RbNaLiH3 in Imm2; AFQMC; cohesive energy per atom: 2.093 eV/atom
HfZr3O8 in Pmm2; MS0; mean atomic volume: 20.9 Å³ per atom
CsRbHCl in R3m, under biaxial strain of +0.8% in the (0001) plane; DFT-PBEsol; mean atomic volume: 33.7 Å³ per atom
ScZnIn2 in P4/mmm; DFT-r2SCAN; formation energy per atom: -0.39 eV/atom
TiSi3C4 in P3m1, uniaxial [1-100] strain of +2.4%; GAM; computed energy gap: 1.12 eV
MgCd2SSe2 in P3m1; MVS; harmonic mean of the directional hole effective masses: 0.638 m0
CsCl-type strontium telluride; TASK; computed energy gap: 1.92 eV [measured: SrTe (Fm-3m): smallest direct gap 3.6 eV (optical spectroscopy)]
AlB2N3 in Cmc21, under an applied pressure of 12 GPa; DFT-HSE06; computed energy gap: 5.72 eV
MgLaCoAl2 in P4/mmm; DFT (LDA); formation energy per atom: -0.38 eV/atom
SrGaH5 in F-43m; DFT-HSE06; lowest q = 0 optical phonon frequency ν_opt (minus sign if imaginary): 87.13 cm^-1
Ba2Ta2O7 in Cmcm, under an applied pressure of 20 GPa; DFT-HSE06; computed direct band gap: 3.592 eV
NbSnS2Se2 in P-3m1; HSE06+D3(BJ) (remark: without LO-TO splitting); ω_max(Γ): 383 cm^-1
CdZn3W4O16 in P2, +1% biaxial strain in the (100) plane; DFT-r2SCAN (remark: doubtful: two programs disagree under PBEsol); longest O bond length in the first coordination shell: 2.195 Å
CoCu5 in P4/mmm, +2.25% uniaxial strain along [001]; DFT-PBEsol; density of states N(E) averaged over approximately EF ± 0.2 eV: 0.585 states/eV per atom; spin polarization ratio near the Fermi energy: -48.15 %; maximum atom-resolved spin moment: 1.634 Bohr magnetons; strain energy per atom: 2.029 meV per atom; applied uniaxial stress (σ > 0 for tension): 2.568 GPa
TaAu3 in Pmmn; DFT-r2SCAN; density of states N(E) averaged over approximately EF ± 0.2 eV: 0.306 states/eV per atom
YAuSe2 in R-3m; DFT-PBEsol; formation energy per atom: -1.06 eV/atom
Ca2Al2Se5 in P-3m1; PBEsol+D3(BJ); lowest q = 0 optical phonon frequency ν_opt (minus sign if imaginary): 34.14 cm^-1
TeSeO6 in R-3, ε = +2.4% along [0001], all other strain components zero; DFT-PBEsol (remark: doubtful); ε∞ (isotropic average): 6.710; mean long-wavelength refractive index: 2.590
TeSe2 in C2/m, uniaxial [001] strain of +1%; optB86b-vdW (remark: doubtful: it relaxed to a cell whose proportions differ from the given one's by over 8%); strain energy per atom: 0.448 meV per atom; applied uniaxial stress (σ > 0 for tension): 0.533 GPa
B2 nickel monoaluminide in Pm-3m; DFT-r2SCAN; density of states N(E) averaged over approximately EF ± 0.4 eV: 0.429 states/eV per atom
CaPS2Br in C2/m; PET-MAD-S 1.6+D3(BJ) (machine-learned potential); mean atomic volume: 25.2 Å³ per atom
manganese sulfide (MnS) in I-4m2; DFT-r2SCAN; formation energy per atom: -1.15 eV/atom [measured: MnS (Fm-3m): formation enthalpy -214 kJ/mol (298 K, thermochemical tables)]
ordered In0.25Ga0.75N in R3m; DFT-HSE06; formation energy per atom: -0.33 eV/atom
Sc4P3Se in Pm-3m, in the unit cell of Sc4As3Se; HSE12s; computed energy gap: 0.00 eV
La2Zn3Ge in Pmm2; DFT-PBEsol; computed energy gap: 0.00 eV
ordered Mg0.5Zn0.5S0.75Se0.25 in P3m1, uniaxial [11-20] strain of +1%; DFT-HSE06; computed direct band gap: 2.912 eV; strain energy per atom: 0.469 meV per atom; applied uniaxial stress (σ > 0 for tension): 0.676 GPa
AgAlTe2 in P42/m; vdW-DF3-opt1; lowest q = 0 optical phonon frequency ν_opt (minus sign if imaginary): 14.11 cm^-1
BaB2HfO6 in R-3; DFT-HSE06; mean atomic volume: 13.1 Å³ per atom [measured: BaB2HfO6 (R3c): volume 13.00 Å³/atom (295 K, diffraction)]
Ca2N2Se in C2/c; OFR2; density of states N(E) averaged over approximately EF ± 0.4 eV: 0.563 states/eV per atom
PbHgS2 in Pmc21; MVS; CBM effective mass: 0.47 m0
Mg2Zn4S2TeSe3 in C2; MN12-SX; computed energy gap: 2.46 eV
CaZn2Ga4 in I4/mmm; r²SCAN+SOC; formation energy per atom: -0.20 eV/atom